Simulation summary

When RhPdO2 delafossite is calculated with HSE, the calculated band gap is 0.00 eV. In the lab, it shows a band gap of 0 eV (metallic, no gap).
We ran HSE06+D3(BJ) on triclinic C20H10N4S2 (space group P-1) and found that its calculated band gap is 1.17 eV.
We ran r²SCAN on tetragonal Cu2HgTiS4 (space group I-42m) (+2.25% uniaxial strain parallel to [100]) and found that its calculated band gap is 0.44 eV.
When orthorhombic Li5NBr2 (space group Immm) (+3% equibiaxial strain in (001)) is calculated with HSE, the calculated band gap is 3.15 eV.
We ran GGA-PBEsol on monoclinic NiSi2P3 (space group Cm) (ordered, space group Imm2) and found that its calculated band gap is 0.00 eV.
We ran HSE on trigonal Sr3CdSb2O9 (space group P-3m1) and found that its calculated band gap is 2.30 eV.
We ran HSE06+D3(BJ) on triclinic C16H15 (space group P-1) (P = 2 GPa) (remark: doubtful: the cell isn't fully relaxed) and found that its calculated band gap is 1.75 eV.
When hexagonal CrAu3 (space group P6_3/mmc) (↑↑↓↓ spin order) is calculated with rMS-RPBEl, the calculated band gap is 0.00 eV.
When trigonal BaPbAu2As2 (space group P-3m1) is calculated with HSE, the calculated band gap is 0.00 eV.
When rhombohedral Co3AsO8 (space group R-3m) (P = 20 GPa) is calculated with revTPSS, the calculated band gap is 0.00 eV.
When hexagonal Ni3Au (space group P6_3/mmc) (using the Ni3In cell parameters) is calculated with HSE, the calculated band gap is 0.00 eV.
We ran DFT-LDA on NbRu3 (space group I4/mmm) (-3.6% uniaxial strain along [001]) and found that its calculated band gap is 0.00 eV. As measured, unstrained NbRu3 (phase not stated) has a band gap of 0 eV (a metal, no gap).
When monoclinic molybdenum diarsenide (space group C2/m) (-1% equibiaxial strain in (010)) is calculated with HSE, the calculated band gap is 0.00 eV. When unstrained MoAs2 (C2/m) is measured, the band gap is 0 eV (a metal, no gap).
We ran GGA-PBEsol on cubic silver arsenate (space group P-43n) (-1% equibiaxial strain in (001)) and found that its calculated band gap is 0.00 eV. When unstrained Ag3AsO4 (P-43n) is measured, the band gap is 1.6 eV (powder).
We ran PBEsol+DMFT on monoclinic GdCoC2 (space group Cc) (remark: 4f levels left out) and found that its calculated band gap is 0.00 eV.
We ran HSE on K2NiF4-type calcium orthogermanate (-1.5% equibiaxial strain in (001)) and found that its calculated band gap is 5.32 eV.
When monoclinic PbCd2Te3 (space group C2/c) is calculated with GGA-PBEsol, the calculated band gap is 0.00 eV.
When monoclinic germanium dioxide (space group P2_1/c) (using the TiO2 cell parameters) is calculated with GGA-PBEsol, the calculated band gap is 1.19 eV. In the lab, unstrained GeO2 (rutile, P42/mnm) shows an optical gap of 5.35 eV (direct-allowed transition).
We ran GGA-PBEsol on orthorhombic Pb3Zn2Se2Te3 (space group Immm) and found that its calculated band gap is 0.00 eV.
We ran HSE on hexagonal Ti4AlC2O (space group P-6m2) (using the Ti4GaC2O cell parameters) and found that its calculated band gap is 0.00 eV.
We ran HSE on tetragonal Sr4Li3AgTe4F4 (space group I-42m) (-3% uniaxial strain parallel to [110]) and found that its calculated band gap is 3.15 eV.
When hexagonal CaGaAsO (space group P6_3mc) (shear strain of +2.25% between the [0001] and [1-100] directions) is calculated with HISS, the calculated band gap is 2.83 eV.
When 3R-tantalum carbosulfide (+3% equibiaxial strain in (0001)) is calculated with HISS, the calculated band gap is 0.00 eV.
We ran r²SCAN+D3(BJ) on monoclinic C12H14N2O2Te4 (space group P2_1/c) and found that its calculated band gap is 0.63 eV.